First-principles data

Q: What does PW91+SOC give for orthorhombic ordered Zr₀.₅Ti₀.₅Si in Pmmm?
A: The near-Fermi-level density of states (DOS, window half-width ≈ 0.2 eV) is 0.533 states/eV per atom and the average band velocity magnitude at E_F is 4.343 10⁵ m/s.

Task: estimate the rSCAN result for tetragonal Fe₃Mn in P4/mmm (ε_biax = +2% in the (110) plane, all other strains zero).
Answer: near-Fermi-level density of states (DOS, window half-width ≈ 0.2 eV) 0.878 states/eV per atom, average band velocity magnitude at E_F 3.268 10⁵ m/s, electron spin polarization in an energy window around E_F -65.62 % and maximum spin magnetic moment on a single atom 3.265 μ_B

As measured, unstrained Zn2As2O7 (C2/c) has a volume of 12.13 Å³/atom (240 K, diffraction).
Task: estimate the DFT (r2SCAN) result for monoclinic zinc pyroarsenate in C2/m (-1% axial strain in the [010] direction).
Answer: atomic volume 11.9 Å³/atom

Q: What does DFT (PBEsol) give for trigonal ordered In₀.₅Ga₀.₅Sb in P3m1?
A: The atomic volume is 31.5 Å³/atom.

Task: estimate the DFT (PBEsol) result for Ta3Nb2N5 in Amm2 (+0.5% biaxial strain in the (001) plane).
Answer: calculated electronic band gap 0.00 eV

When unstrained SnO2 (P42/mnm) is measured, the electron mass is 0.3 m_e (density-of-states).
Task: estimate the DFT (PBE) result for rutile SnO2 in P42/mnm (+1% biaxial strain in the (001) plane).
Answer: conduction-band effective mass 0.16 m0

Task: estimate the DFT (PBEsol) result for orthorhombic LuO₆Sc₂Y in Imm2.
Answer: atomic volume 12.2 Å³/atom

Q: What does DFT (PBEsol) give for hexagonal In₂O₅Zn₂ in P6₃/mmc (remark: doubtful: it includes the strain energy of another functional's geometry)?
A: The formation enthalpy is -1.47 eV per atom.

Experimentally, unstrained HfN (Fm-3m) has a volume of 11.53 Å³/atom (diffraction).
Q: What does PET-OMat-S (machine-learned potential) give for rocksalt hafnium nitride in Fm-3m ((111) plane strained biaxially by +1.2%)?
A: The atomic volume is 11.8 Å³/atom.

Q: What does PW91 give for Li2AgAl3O6 in C2/m?
A: The atomic volume is 9.6 Å³/atom.

Q: What does DFT (PBEsol) give for tetragonal AlKO₆Sn₂ in P4/mmm (remark: doubtful)?
A: The near-Fermi-level density of states (DOS, window half-width ≈ 0.2 eV) is 0.046 states/eV per atom.

Q: What does PET-MAD-S 1.6 (machine-learned potential) give for CaIn2Si2 in P4mm (+2% biaxial strain in the (001) plane)?
A: The atomic volume is 28.9 Å³/atom.